formula, symmetry, system, functional, remark, result, lab value
tetragonal palladium cadmium silicide (Pd5Cd4Si), P4/mmm, -, PBEsol, -, ρ 10.53 g/cc; density of states at the Fermi level 0.29 per eV per atom, -
tetragonal LiGaSe2 (lithium gallium selenide), I4/mcm, -, "a calculation of effective masses (r2SCAN on HSE06+D3's structure, without spin-orbit coupling)", -, minimum eigenvalue of the hole effective-mass tensor 0.43 mₑ; effective hole mass m_h* along the direction of largest mass 1.70 mₑ; splitting between the top two valence bands at the VBM 0.57 eV; minimum energy separation to the next conduction band for states near the CBM 1.94 eV; smallest energy separation to the next band among states near the valence band maximum 0.39 eV; average effective mass of the heavier carrier (r2SCAN) 0.58 mₑ, -
rhombohedral potassium zinc arsenide (K4ZnAs2), R-3m, -, the Wannier-Mott model (on r2SCAN's masses and permittivity), -, exciton Bohr radius (Wannier-Mott model) 9.8 Å; excitonic binding energy E_B from the Mott–Wannier model 0.165 eV, -
monoclinic AuSbTe, C2/m, -, r2SCAN+D4, -, magnetic moment 0.00 Bohr magnetons per atom, -
monoclinic RbBr3 (rubidium tribromide), P21, -, r²SCAN, -, heat of formation -1.05 eV per atom, RbBr3 (Pnma): formation enthalpy = -100 kcal/mol (298 K)
FeGeSe2, Pc, -, r²SCAN, or more, electron effective mass in the heaviest direction 50 mₑ, -
cobaltite (cobalt sulfarsenide), -, temperature: 300, "Boltzmann equation in PET-MAD, on a structure that the potential relaxed and DFT didn't", -, "direction-averaged lattice thermal conductivity at 300 K from the phonon BTE with a machine-learning interatomic potential 27.61 W/m-K; largest principal value of the lattice thermal conductivity tensor at 300 K (machine learning interatomic potential, phonon BTE) 30.12 W/m-K; lattice contribution to the thermal conductivity at 300 K, minimized over direction (Boltzmann equation, ML interatomic potential) 24.79 W/m-K; ratio of largest to smallest principal lattice thermal conductivity at 300 K from the phonon Boltzmann equation with a machine-learnt potential 1.21; mean phonon thermal conductivity κ_ph at 300 K for isotopically pure material (Boltzmann transport, machine-learned force field) 27.74 W/m-K; mean ratio of phonon linewidth to phonon frequency at 300 K from the Boltzmann equation with MLIP force constants 0.3 %", -
orthorhombic TaI2ClF6, P21212, -, rev-vdW-DF2, -, magnetic moment 0.00 Bohr magnetons per atom, -
LiBH4, I-4, -, rev-vdW-DF2, -, heat of formation -0.32 eV per atom, LiBH4 (Pnma): formation enthalpy = -190.8 kJ/mol (298 K)
hexagonal lithium gallium germanide (LiGaGe), P63mc, -, r²SCAN, "only rough, in a semimetal", intermediate principal plasma energy normalized to the largest 0.77, -
GaAlN2, Pna21, -, HSE06, -, calculated lowest direct bandgap 4.40 eV, -
A15 V3Ir, -, -, PBEsol, -, smallest principal value of the phonon-limited resistivity tensor at 300 K 24.19 μΩ-cm; electrical resistivity anisotropy ratio (max/min) 1.00; 300 K nanowire resistivity for a square cross section 8 nm on a side 37.2 μΩ-cm, -
rhombohedral BaTeO3 (barium tellurite), R3m, -, "HSE06, on the structure from r2SCAN", -, electronic contribution to the relative permittivity at the HSE06 level 4.16, -
rhombohedral KBrO3 (potassium bromate), R3m, -, r2SCAN+rVV10, -, ρ 3.42 g/cc; E_compound − E_competing phases 112 meV atom⁻¹; E_coh 2.91 eV per atom, density = 3.25 g/cm³
monoclinic NaNO3 (sodium nitrate), Cc, -, r²SCAN, without LO-TO splitting, top zone-centre optical mode 1406 cm⁻¹, "NaNO3 (R-3c): highest zone-centre phonon = 1384 cm⁻¹ (powder, film, micro-Raman)"
monoclinic Te7O12F4, C2, -, r2SCAN+rVV10, -, frequency of the softest optical mode at the Brillouin-zone center 20 cm⁻¹; highest Γ-point phonon frequency including LO–TO splitting 824 cm⁻¹; smallest principal static dielectric constant 13.27, -
KTh2Sb4Te2, I4/mmm, -, r2SCAN+rVV10, -, heat of formation -0.99 eV per atom, -
hexagonal Li-Pd compound LiPd, P-6m2, "wavelength: 633, thickness: 10", "r2SCAN, from the optical spectrum", -, plasma frequency ω_p of the free electrons 6.31 eV, -
hexagonal Pd-Pt-Cu compound PdPtCu2, P-6m2, -, PBEsol, -, 300 K nanowire resistivity for a square cross section 8 nm on a side 7.9 μΩ-cm, -
Ca2Pt2Si, Fdd2, -, "r2SCAN, for the best-conducting or the mean polarisation", -, energy of the lowest-lying plasmon mode for the most conducting or the mean polarization 12.95 eV, -
CuNbBr3Cl3, R3, -, r2SCAN+D4, -, average volume per atom 27.7 Å³ per atom, -
orthorhombic niobium platinum germanide (NbPtGe), Pnma, -, r²SCAN, -, ρ 12.45 g/cc; E_compound − E_competing phases -9 meV atom⁻¹; E_coh 5.91 eV per atom; density of states at the Fermi level 0.53 per eV per atom, -
α-tantalum hemicarbide, -, -, r²SCAN, -, average volume per atom 13.8 Å³ per atom, "volume = 13.77 Å³/atom (293 K, diffraction)"
CsCl-type IrGa, Pm-3m, -, r²SCAN, -, average volume per atom 13.9 Å³ per atom, volume = 13.55 Å³/atom (diffraction)